Simulation summary

monoclinic Sr₂MnNpS₆ (space group P2₁/c)
functional: r2SCAN
sizes of spin moments (with spin-orbit coupling, Mn): 3.91 μB
sizes of spin moments (with spin-orbit coupling, Np): 2.06 μB
net spin moment (with spin-orbit coupling): 5.91 μB per formula unit

rhombohedral KAsF₆ (potassium hexafluoroarsenate) (space group R3̄)
functional: r2SCAN
volume: 14 Å³ per atom
expt.: volume 14.17 Å³/atom (291 K, diffraction)

tetragonal WMnRh₆ (space group P4/mmm)
functional: r2SCAN
mean Bader basin volume (W): 12.8 Å³
mean Bader basin volume (Mn): 10.1 Å³
mean Bader basin volume (Rh): 14.8 Å³

orthorhombic Ag₄Ga (space group Fdd2)
functional: r2SCAN
field gradient Vzz (Ga): 3.06 ×10²¹ V/m²
field gradient's asymmetry (Ga): 0.38
quadrupole coupling size (Ga): 12.7 MHz
highest NQR line (Ga): 6.48 MHz

WCrMn2Fe2Al2 (space group P-4m2)
functional: r2SCAN
bulk modulus: 123 GPa

ZrBr2Cl2 (space group P2/c)
functional: r2SCAN+rVV10 shifted to the HSE06 gap
refractive index at long wavelengths: 1.99
electronic permittivity: 3.94
refractive index at 589 nm: 2.06
birefringence at long wavelengths: 0.174
birefringence at 589 nm: 0.216
Abbe number: 17

Bi2MnRuO8 (space group Cmmm)
functional: r2SCAN+U
shear modulus: 72.9 GPa
Young's modulus: 190 GPa
Poisson ratio: 0.30
density: 7.78 g/cm³
hydrostatic bulk modulus: 156 GPa
universal anisotropy index: 1.9

triclinic SrCaBiAmO₆ (space group P1̄)
functional: r2SCAN
mean Bader charge (Sr): 1.61 e
mean Bader charge (Ca): 1.61 e
mean Bader charge (Bi): 1.98 e
mean Bader charge (Am): 2.37 e
mean Bader charge (O): -1.26 e

tetragonal SrSc₄Mg₅ (space group P4/mmm)
functional: r2SCAN
nearest neighbours (Sc–Mg): 3.13 Å
nearest neighbours (Sr–Mg): 3.59 Å

tetragonal SrRhPtGe₂ (space group P4/nmm)
functional: r2SCAN
interband ε2 (0.5 eV): 33
interband ε2 (0.75 eV): 48
interband ε2 (1 eV): 40
interband ε2 (1.25 eV): 28
interband ε2 (1.5 eV): 29
interband ε2 (2 eV): 18

triclinic Li₃Sc₂VO₆ (space group P1̄)
functional: HSE06
computed band gap: 2.9 eV

orthorhombic V₅FeRu₆ (space group Cmmm)
functional: r2SCAN
states at the Fermi level per eV per atom of its element (V 3d): 1.28
states at the Fermi level per eV per atom of its element (Fe 3d): 1.08
states at the Fermi level per eV per atom of its element (Ru 4d): 0.43

orthorhombic V₃MoRu₂ (space group Cmmm)
functional: r2SCAN
unscreened plasma energy of free electrons: 3.91 eV
least unscreened plasma energy over polarisations: 3.74 eV
lowest plasmon: 11.10 eV
sunlight absorbed by an opaque piece: 34 %
daylight through a 10 nm film: 11 %
width of hyperbolic range: 0.00 eV

triclinic C₇H₇BrN₂O (space group P1̄)
functional: r2SCAN+rVV10
shear modulus: 5.5 GPa
Young's modulus: 14.7 GPa
Poisson ratio: 0.33
density: 1.93 g/cm³
hydrostatic bulk modulus: 13.7 GPa
universal anisotropy index: 4.7

tetragonal CaZn₂Al₂ (space group I4/mmm)
functional: r2SCAN
colour CIELAB (L*): 80
colour CIELAB (a*): -3
colour CIELAB (b*): -2
colour CIELAB (C*): 3

orthorhombic BaAg₂GaAl (space group Imm2)
functional: r2SCAN
colour CIELAB (L*): 82
colour CIELAB (a*): 0.00
colour CIELAB (b*): 3
colour CIELAB (C*): 3

Ba3Hg10In (space group Immm)
functional: r2SCAN
states at Fermi level with spin-orbit coupling: 0.46 per eV per atom

La2MgSb2 (space group P4/mbm)
functional: r2SCAN+rVV10
formation energy: -1.1 eV per atom

Sc3PdZn8 (space group R3m)
functional: r2SCAN
states at the Fermi level per eV per atom of its element (Sc 3d): 1.18
states at the Fermi level per eV per atom of its element (Pd 4d): 0.16
states at the Fermi level per eV per atom of its element (Zn 3d): 0.013

WMo2Mn5B2 (space group P4/mbm)
functional: r2SCAN
resistivity times mean free path along worst axis: 27.4 ×10⁻¹⁶ Ω m²
spin polarisation of current: 18 %

hexagonal BaPtZn (space group P6̄m2)
functional: r2SCAN
computed band gap: 0.0 eV

monoclinic BaPt₂Sn₂ (space group P2₁/m)
functional: r2SCAN
formation energy: -0.9 eV per atom

tetragonal Sr₂Pt₃GaSn₄ (space group P4̄m2)
functional: r2SCAN
plasma frequency: 4.82 eV
rms Fermi velocity: 7.57 ×10⁵ m/s
resistivity times mean free path: 16.5 ×10⁻¹⁶ Ω m²
lowest plasma frequency: 3.45 eV
highest plasma frequency: 5.38 eV
resistivity times mean free path along best axis: 13.5 ×10⁻¹⁶ Ω m²

cubic SrTl (space group Pm3̄m)
functional: r2SCAN
states at Fermi level with spin-orbit coupling: 0.55 per eV per atom

tetragonal LaMnCuGe₂ (space group I4̄m2)
functional: r2SCAN
interband ε2 (0.5 eV): 12
interband ε2 (0.75 eV): 20
interband ε2 (1 eV): 26
interband ε2 (1.25 eV): 24
interband ε2 (1.5 eV): 19
interband ε2 (2 eV): 19

L10 TaIr
functional: r2SCAN
volume: 16 Å³ per atom
expt.: TaIr (Pmma): volume 15.47 Å³/atom (diffraction)

orthorhombic PdAu₁₄Ga (space group Amm2)
functional: r2SCAN
plasma frequency: 5.42 eV
rms Fermi velocity: 8.13 ×10⁵ m/s
resistivity times mean free path: 15.0 ×10⁻¹⁶ Ω m²
lowest plasma frequency: 5.24 eV
highest plasma frequency: 5.70 eV
resistivity times mean free path along best axis: 14.2 ×10⁻¹⁶ Ω m²

rhombohedral Sc₂PtZn₁₆ (space group R3m)
functional: r2SCAN
mean Bader charge (Sc): 1.55 e
mean Bader charge (Pt): -1.21 e
mean Bader charge (Zn): -0.12 e

PdZrTe3 (space group P21/m)
functional: r2SCAN+rVV10
computed band gap with spin-orbit coupling: 0.00 eV

tetragonal YTaAl (space group P4/nmm)
functional: r2SCAN
field gradient Vzz (Y): -4.65 ×10²¹ V/m²
field gradient's asymmetry (Y): 0.00
field gradient Vzz (Ta): -3.70 ×10²¹ V/m²
field gradient's asymmetry (Ta): 0.00
quadrupole coupling size (Ta): 283 MHz
highest NQR line (Ta): 60.7 MHz

orthorhombic Ta₂NbMoS₈ (space group Pmm2)
functional: HSE06
computed band gap: 0.0 eV

orthorhombic YNi₂Al (space group Pmmn)
functional: r2SCAN
resistivity times mean free path along worst axis: 24.0 ×10⁻¹⁶ Ω m²